Simulation summary

[PET-OMat-S (machine-learned potential)] ordered Si0.5Ge0.5 (Pmma): volume per atom = 21.9 A^3/atom
[DFT-PBE] tetragonal WMgSr2O6, +1% biaxial strain in the (001) plane: volume per atom = 12.9 A^3/atom
[PET-MAD-S 1.6 (machine-learned potential)] delta-MoN (P63mc), -3% biaxial strain in the (0001) plane: volume per atom = 9.7 A^3/atom; vs experiment: unstrained MoN (P63mc): volume = 10.01 Å³/atom (diffraction)
[PET-OMat-S (machine-learned potential)] V2Al (P42/mnm): volume per atom = 14.0 A^3/atom
[AM05] Cu2PH (P-6m2), at 6 GPa: volume per atom = 12.9 A^3/atom
[SevenNet-l3i5 (machine-learned potential)] BaSiCO (P3m1): volume per atom = 19.4 A^3/atom
[PBE+D3(BJ)] ordered Cd0.5Zn0.5S (P3m1): volume per atom = 22.3 A^3/atom
[DFT-PBE] ordered Hf0.5Ti0.5Si2 (F222), at 7.5 GPa: volume per atom = 14.6 A^3/atom
[GFN1-xTB (tight binding)] hcp Ir (P63/mmc), -1% biaxial strain in the (0001) plane: volume per atom = 15.3 A^3/atom; vs experiment: unstrained Ir (Fm-3m): volume = 14.15 Å³/atom (diffraction)
[DFT-PBEsol] YMn3Hf3Ge6 (P6mm): volume per atom = 17.0 A^3/atom
[AM05] Ga4InP3As2 (R3m): volume per atom = 22.7 A^3/atom
[DFT-PBEsol] ZnGeSn2N4 (I-4): volume per atom = 14.0 A^3/atom
[SevenNet-l3i5 (machine-learned potential)] NbAs2O6 (Pbca): volume per atom = 14.4 A^3/atom
[DFT-PBE] In3Fe4C2 (P4/mmm): volume per atom = 13.6 A^3/atom
[DFT-PBEsol] Ti2ZrHfO8 (I-4): volume per atom = 10.5 A^3/atom
[DFT-PBEsol] WZrC (Ima2): volume per atom = 13.1 A^3/atom
[GFN1-xTB (tight binding)] BN (F-43m), +1.5% biaxial strain in the (111) plane: volume per atom = 6.0 A^3/atom; vs experiment: unstrained BN (F-43m): volume = 5.91 Å³/atom (diffraction)
[SevenNet-l3i5 (machine-learned potential)] CoFe (P-6m2), -0.5% biaxial strain in the (0001) plane: volume per atom = 11.0 A^3/atom; vs experiment: unstrained CoFe (Pm-3m): volume = 11.66 Å³/atom (diffraction)
[DFT (r2SCAN)] ordered Mg0.2Cd0.8S (I-4): volume per atom = 24.9 A^3/atom
[PET-OMAD-S (machine-learned potential)] Pt3Cd3Ge2 (Pmm2) (remark: doubtful: it relaxed to a cell whose proportions differ from the given one's by over 8%): volume per atom = 18.4 A^3/atom
[SevenNet-l3i5 (machine-learned potential)] PtSi (P63mc) (remark: doubtful: it relaxed to a cell whose proportions differ from the given one's by over 8%): volume per atom = 18.8 A^3/atom; vs experiment: PtSi (Pnma): volume = 14.95 Å³/atom (diffraction)
[PET-OMat-S (machine-learned potential)] Co7Rh (C2/m), -1% uniaxial strain along [001]: volume per atom = 11.3 A^3/atom
[PET-MAD-S 1.6 (machine-learned potential)] antifluorite SnK2Cl6, +1.5% biaxial strain in the (001) plane: volume per atom = 28.2 A^3/atom; vs experiment: unstrained SnK2Cl6 (Fm-3m): volume = 27.64 Å³/atom (diffraction)
[DFT (r2SCAN)] RuWTa2 (P4/mmm): volume per atom = 16.3 A^3/atom
[SevenNet-0 (machine-learned potential)] IrCo2Si6 (P-3m1): volume per atom = 13.8 A^3/atom
[PET-OMAD-S+D3(BJ) (machine-learned potential)] ordered Hf0.75Ti0.25S2 (P2/m), +1.5% biaxial strain in the (001) plane: volume per atom = 19.8 A^3/atom
[DFT (r2SCAN)] Zr2HfSr3O9 (P4/mmm): volume per atom = 14.1 A^3/atom
[PET-OMat-S (machine-learned potential)] ordered AlP0.5As0.5 (Cm): volume per atom = 22.2 A^3/atom
[PET-MAD-S 1.6+D3(BJ) (machine-learned potential)] ZrHfGeSiO8 (I-4), -0.8% biaxial strain in the (001) plane: volume per atom = 9.9 A^3/atom
[DFT (r2SCAN)] HfTiGe2Si2 (C2): volume per atom = 15.9 A^3/atom
[DFT-PBE] MnP-type PtGe (Pnma), +2% uniaxial strain along [010]: volume per atom = 17.0 A^3/atom; vs experiment: unstrained PtGe (Pnma): volume = 16.14 Å³/atom (diffraction)
[PBE+D3(BJ)] α′-InAg3, +0.8% biaxial strain in the (111) plane: volume per atom = 18.1 A^3/atom; vs experiment: unstrained InAg3 (Pm-3m): volume = 17.79 Å³/atom (diffraction)